Al4GaInSb6 (P3m1), (0001) biaxial strain, ε = +1.6% / PBE / a: 4.523 Å / lattice parameter c: 21.62 Å / mass density: 4.435 g/cc / mean NN distance: 2.711 Å / d_min(Sb–first shell): 2.686 Å / longest Sb–X distance (X = first-shell neighbor): 2.863 Å
GeSi11 (C222) / r²SCAN / N(E) within ~0.4 eV of EF: 0.333 states/eV per atom
CN2Zr4 (I4/mmm) / PBEsol (remark: doubtful) / mean NN distance: 2.250 Å / lattice parameter c: 9.272 Å
La8Mn4O17 (C2) / PBE+U / enthalpy of formation: -3.26 eV/atom
TaTiW2 (P-3m1), +2% uniaxial strain parallel to [11-20] / PBE / theoretical energy gap: 0.00 eV
zinc-blende BP (F-43m) / HSE06 / theoretical minimum direct energy gap: 4.347 eV [measured: BP (F-43m): smallest direct gap 4.25 eV (film, photo- and electroreflectance)]
CuO2Sn, isolated sheet, ε_biax = -1.5% in plane / PBEsol (remark: doubtful) / vacuum work function: 4.91 eV
Br2Cr2IP (Pmm2) / HSE06 / theoretical energy gap: 0.00 eV
cubic KO3Ta, -1.5% uniaxial strain parallel to [110] / PBEsol / V/N: 12.6 Å³ per atom [measured: unstrained KO3Ta (Pm-3m): volume 12.69 Å³/atom (298 K, diffraction)]
InAlPAs (P3m1), +0.5% biaxial strain in the (0001) plane / SevenNet-0+D3(BJ) (machine-learned potential) / elastic strain energy: 0.456 meV atom⁻¹ / direction-averaged in-plane stress σip (positive for tension): 0.607 GPa
BrClCoH4O2 (Cm), spin-paired calculation / AM05 (remark: doubtful: it includes the strain energy of another functional's geometry) / relative energy (reference: run with ferromagnetic initial moments): 479.0 meV per Co atom
Sn3HfF10 (Pmmm), at 9 GPa / PBE / V/N: 12.7 Å³ per atom
BiSbSe3, sheet / PBE0@PBE (remark: doubtful) / electron affinity: 4.68 eV
HgPbTe2 (R-3m), pressure: 1 GPa / vdW-DF-cx / N(E) within ~0.2 eV of EF: 0.302 states/eV per atom / average Fermi velocity: 6.316 10⁵ m/s
HfMoSi4 (F222) / PBE / theoretical energy gap: 0.00 eV
MnNbZr (Imma), -1.6% uniaxial strain parallel to [001] / PBE / longest Nb–X distance (X = first-shell neighbor): 3.108 Å / mean lateral strain ε_lat: 0.632 %
AlO4V (I-4m2), (100) biaxial strain, ε = +1% / PBE0 / theoretical energy gap: 2.38 eV
antiperovskite Sc3AlC (Pm-3m) / PBEsol / V/N: 17.8 Å³ per atom
ferroelectric LiO3Ta, (0001) biaxial strain, ε = +0.5% / PBE0@PBE / theoretical minimum direct energy gap: 6.264 eV [measured: unstrained LiO3Ta (R3c): smallest direct gap 4.9 eV (298 K)]
rock-salt RbH (Fm-3m), +0.75% biaxial strain in the (001) plane / GW (G0W0 from PBE) / theoretical minimum direct energy gap: 5.123 eV [measured: unstrained RbH (Fm-3m): optical gap 4.91 eV (at an unstated temperature, by optical transmission)]
ordered Ta0.2Nb0.8N (Cm) / PET-MAD-S 1.6 (machine-learned potential) / enthalpy of formation: -1.37 eV/atom
ReS2Te2Ti (P-6m2) / r2SCAN+D3(BJ) / N(E) within ~0.2 eV of EF: 0.770 states/eV per atom
ordered Hg0.5Zn0.5Se0.5Te0.5 (P2) / MACE-MPA-0 (machine-learned potential) (remark: without LO-TO splitting) / highest Γ-point phonon frequency: 221 cm-1
ordered GaTe0.5Se0.5 (P3m1) / PBE+D3(BJ) / min. optical phonon freq. at Γ (imag. as negative): 20.96 cm-1